Simulation summary

| Compound | Symmetry | Method | Remark | Mean atomic volume [Å3/atom] | experiment |
|---|---|---|---|---|---|
| CsHS₂O₇ | P-1 | SevenNet-0+D3(BJ) (machine-learned potential) | - | 15.5 | - |
| Au₃AgLa₄ | Pm | r²SCAN | - | 27.8 | - |
| Ga₂ZnPdSr | I-4m2 | r²SCAN | - | 20.2 | - |
| PtMnGe | P-6m2 | MACE-MPA-0 (machine-learned potential) | - | 15.5 | - |
| MnAl | Pmma | r²SCAN | - | 13.5 | - |
| Mg4SnSe5 | Imm2 | PET-OMat-S (machine-learned potential) | - | 29.0 | - |
| Pt₂ScLaGe₂ | P-3m1 | PBEsol | - | 19.4 | - |
| InNb₄C₂Se | P-6m2 | PET-OMAD-S (machine-learned potential) | - | 14.9 | - |
| PbAgTeF | P4/nmm | r²SCAN | - | 22.6 | - |
| Sn₂SSe₃ | Cm | HSE06+D3 | - | 25.8 | - |
| Ni₄Ti | I4/m | optB88-vdW | - | 11.6 | - |
| Ir₄SrBa₃ | Pm | r²SCAN | - | 30.0 | - |
| GaPd₂GdSi₂ | Cmmm | PBEsol | - | 16.4 | - |
| α-molybdenum digermanide | - | PET-OMAD-S (machine-learned potential) | - | 15.4 | volume 15.65 Å³/atom (diffraction) |
| Ta2WMoP4 | P-6m2 | r2SCAN+rVV10 | - | 15.0 | - |
| Sb₄SiSe₄S₄ | Imm2 | MACE-MPA-0 (machine-learned potential) | doubtful: it relaxed to a cell whose proportions differ from the given one's by over 8% | 29.0 | - |
| WTa₂O₆ | C2/m | PBEsol | - | 11.2 | - |
| YLaTe₂O₂ | Aea2 | r²SCAN | - | 22.3 | - |
| Cs₃TeO₄F | P-43m | HSE06 | - | 26.7 | - |
| BaSiN₂ | I-42d | MACE-MPA-0 (machine-learned potential) | - | 14.6 | BaSiN2 (Cmce): volume 15.09 Å³/atom (150 K, diffraction) |
| Rb2K2LiAgAs2 | P-1 | MACE-MPA-0 (machine-learned potential) | - | 32.0 | - |
| InZrSc | I4mm | PBEsol | - | 22.1 | - |
| YInSe2 | R3m | PET-OMat-S (machine-learned potential) | - | 29.1 | - |
| ScRbTe₂ | R-3m | PET-OMat-S (machine-learned potential) | - | 34.8 | - |